First-principles data

compound & space group & theory & magnetic moment per atom [μB/atom] & lab value \\
\hline
ZrFe4B4 & P42/nmc & DFT (r2SCAN) & 0.00 & - \\
LaMnCoP2 & I-4m2 & DFT (r2SCAN) & 0.00 & - \\
HfFePdAl & F-43m & DFT (r2SCAN) & 0.00 & - \\
ZrFe2SiC & Cmcm & DFT (r2SCAN) & 0.00 & - \\
NaPu2Cl6 & P42/mnm & r2SCAN+rVV10 & 1.22 & - \\
RbK2OsO4 & I-4m2 & DFT (r2SCAN) & 0.00 & - \\
La5Ag & P4/mmm & DFT (r2SCAN) & 0.00 & - \\
Rb2Cr2UTe6 & C2/m & r2SCAN+rVV10 & 0.73 & - \\
V4Cr2C3S3 & C2/c & DFT (r2SCAN) & 0.00 & - \\
K6AgSn2 & R-3m & DFT (r2SCAN) & 0.10 & - \\
Cu2NiTaO6 & P1 & r2SCAN+U & 0.00 & - \\
Ca2Co12P7 & P-6 & DFT (r2SCAN) & 0.36 & - \\
Rb3K3CrI8 & C2/m & r2SCAN+U+rVV10 & 0.27 & - \\
Y3Co7Zn2 & R-3m & DFT (r2SCAN) & 0.74 & - \\
CoMnSeO6 & C2/c & r2SCAN+U & 0.44 & - \\
K3Ni2SbO6 & C2/m & r2SCAN+U & 0.00 & - \\
MnTaO4 & P-1 & r2SCAN+U & 0.00 & - \\
Rb2KMnF6 & I4/m & r2SCAN+U & 0.40 & - \\
Yb3Ir4Ge13 & Pm-3n & DFT (r2SCAN) & 0.02 & - \\
Na2UPuN4 & P2/m & DFT (r2SCAN) & 0.50 & - \\
Cs2Zn3PuF12 & C2/m & r2SCAN+U & 0.22 & - \\
BiCu3Cr4O12 & Im-3 & r2SCAN+U & 0.30 & BiCu3Cr4O12 (A-site ordered quadruple perovskite, low-temperature charge-disproportionated phase, C2/m): saturation moment per atom = 0.2825 μB (powder, magnetization measurement) \\
Tl2Cr3Te6 & C2/m & r2SCAN+rVV10 & 0.77 & - \\
LaTi11O20 & P-1 & r2SCAN+U & 0.00 & - \\